First-principles data

Q: What does GGA-PBEsol give for cubic ZrPtGe (zirconium platinum germanide) in P4̄3m, No. 215?
A: The theoretical band gap is 0.00 eV.

Q: What does mBJ give for rhombohedral ordered ZnSn₀.₅Si₀.₅O₃ in R3, No. 146 (under biaxial strain of +2.4% in the (0001) plane)?
A: The theoretical band gap is 3.94 eV.

Q: What does r²SCAN give for a freestanding sheet of Ge₂PtS₃Se₃?
A: The theoretical band gap is 0.85 eV.

Task: estimate the r²SCAN result for Pb2ScSbO6 in Amm2.
Answer: theoretical band gap 1.74 eV

Task: estimate the BLYP result for TlPbI2Br in P4/mmm.
Answer: theoretical band gap 1.65 eV

Q: What does WC give for a freestanding sheet of WS₂ (tungsten sulfide)?
A: The theoretical band gap is 1.95 eV.

Task: estimate the GGA-PBE result for Sn2GeSeTe2 in P-3m1 (-1.6% biaxial strain in the (0001) plane).
Answer: theoretical band gap 0.00 eV

Q: What does PBE0 give for trigonal ordered Cd₀.₅Hg₀.₅S₀.₅Te₀.₅ in P3m1, No. 156 (under biaxial strain of -1% in the (0001) plane) (remark: doubtful: the run may have ended in a false, metastable or unconverged electronic or spin state)?
A: The theoretical band gap is 0.68 eV.

Q: What does GW (G0W0@PBE) give for trigonal GaAl₂N₃ (gallium aluminum nitride) in P3m1, No. 156?
A: The theoretical band gap is 4.29 eV.
Experiment gives GaAl2N3 (alloy, P63mc) a band gap of 4.87 eV (film, optical transmittance and reflectance).

Task: estimate the HSE06@PBE result for monoclinic SnWS₅ (tin tungsten sulfide) in C2, No. 5 (+3% [010]/[100] shear strain) (remark: doubtful: the cells may differ in a second way, such as a distortion that only some of them made, so their differences needn't come from the stated change).
Answer: theoretical band gap 1.14 eV

Q: What does HSEsol give for tetragonal ordered Ge₀.₇₅Si₀.₂₅ in P4̄m2, No. 115 (under biaxial strain of -2% in the (100) plane)?
A: The theoretical band gap is 0.69 eV.

Task: estimate the HSEsol result for ScGe2SbTe5 in P3m1 (+1.5% biaxial strain in the (0001) plane, other dimensions held).
Answer: theoretical band gap 0.67 eV